DFT results

Task: estimate the r²SCAN result for Ta2C (R-3m).
Answer: volume 13.9 Å³ per atom
As measured, Ta2C (P-3m1) has a volume of 13.77 Å³/atom (293 K, diffraction).

Q: What does optB88-vdW give for Pb₂Rh (I4/mcm, No. 140)?
A: The density of states within about 0.2 eV of the Fermi level is 0.596 states/eV per atom.

Task: estimate the PET-OMat-S (machine-learned potential) result for BeCd₃Hg₃S₇ (R3m, No. 160).
Answer: formation energy -0.41 eV per atom

Task: estimate the PBE result for ordered Cs₀.₆Na₀.₄Br (I4/mmm, No. 139) (remark: doubtful).
Answer: hole mass (harmonic mean over directions) 1.663 m_e

Q: What does PBE0@PBE give for a nanosheet of Sb₂SeTe₂ (+1.5% uniaxial strain along the shortest lattice vector, other dimensions fixed) (remark: doubtful)?
A: The electron affinity is 3.91 eV.

Task: estimate the revPBE result for rock-salt CaSe (Fm-3m).
Answer: mean electronic relative permittivity 5.474, long-wavelength refractive index (mean over directions) 2.340 and birefringence (extraordinary less ordinary index) 0.000
In experiments on CaSe (Fm-3m), the electronic permittivity is 5.04 (rock-salt) and the refractive index is 2.274 (B1, at 589 nm).

Task: estimate the PBE result for Ta3NbC4 (Pmm2).
Answer: density of states within about 0.2 eV of the Fermi level 0.849 states/eV per atom

Task: estimate the PBE result for Li₃AuF₄ (I4/mmm, No. 139).
Answer: formation energy -2.10 eV per atom

Q: What does PET-OMat-S (machine-learned potential) give for AlB2-type vanadium diboride (P6/mmm, No. 191) (uniaxial [11̄00] strain of +0.8%) (remark: without LO-TO splitting)?
A: The highest zone-center phonon frequency is 907 cm⁻¹.

Task: estimate the PBEsol result for Ga3Al2P4As (Cm) (+1% uniaxial strain along [001]).
Answer: hole mass (harmonic mean over directions) 0.253 m_e, energy relative to the unstrained cell 0.895 meV/atom and uniaxial stress, positive in tension 1.470 GPa

Q: What does PBE give for SrLaGaO4 (I4mm) (+2% uniaxial strain along [110])?
A: The computed band gap is 3.38 eV.

Q: What does LDA give for PbTiO4 (Cmmm) (+2.4% biaxial strain in the (001) plane)?
A: The longest distance from Ti to its first shell of neighbours is 1.979 Å and the strain normal to the (001) plane is -1.585 %.